Simulation summary

Q: What does HSE06 hybrid DFT give for rhombohedral La2Zr3Zn2 (R3m)?
A: The calculated bandgap energy is 0.0 eV.

Q: What does HSE06 hybrid DFT give for a film with its surfaces parallel to the (100) planes of Pt4Ni4Ga (thickness: approx. 8 Å, indexing: ordered cell)?
A: The calculated bandgap energy is 0.0 eV.

Q: What does HSE06 hybrid DFT give for the (001) orthorhombic CaMgPd surface (Pnma) (thickness t = 12.6 Å)?
A: The calculated bandgap energy is 0.0 eV.

Q: What does HSEsol give for the (010) orthorhombic ZnTe surface (Pmmn) (thickness t = 6.6 Å)?
A: The calculated bandgap energy is 2.4 eV.
Experimentally, bulk ZnTe (F-43m) has a band gap of 2.39 eV (2 K).

Task: estimate the r2SCAN meta-GGA result for the (010) monoclinic MgY2F8 surface (C2/m) (thickness t = 10.5 Å).
Answer: calculated bandgap energy 7.0 eV

Task: estimate the r²SCAN+SOC result for rhombohedral Ga13N2 (R-3m).
Answer: calculated bandgap energy 0.0 eV

Q: What does HSE06 hybrid DFT give for the (110) surface of MgRuRhSi (F-43m) (12.6 Å film)?
A: The calculated bandgap energy is 0.0 eV.

Task: estimate the HSE06 hybrid DFT result for orthorhombic MoRu2Ni (Imm2).
Answer: calculated bandgap energy 0.0 eV

Task: estimate the r²SCAN+SOC result for the (110) orthorhombic LaZn4 surface (Cmcm) (thickness t = 21.3 Å).
Answer: calculated bandgap energy 0.0 eV

Q: What does HISS+SOC give for a film with its surfaces parallel to the (101) planes of Ca5Ag4Zn (slab thickness ca. 7 Å, Miller indices {510} in the underlying cubic lattice, Li substitution at the outermost Ag positions)?
A: The calculated bandgap energy is 0.0 eV.

Task: estimate the HSE06 hybrid DFT result for the (101) tetragonal Rb2TeO2F4 surface (I4/m) (thickness t = 15.3 Å).
Answer: calculated bandgap energy 5.4 eV

Q: What does r2SCAN meta-GGA give for the (010) orthorhombic Ba5ZnIn2 surface (Pbam) (thickness t = 21.2 Å)?
A: The calculated bandgap energy is 0.0 eV.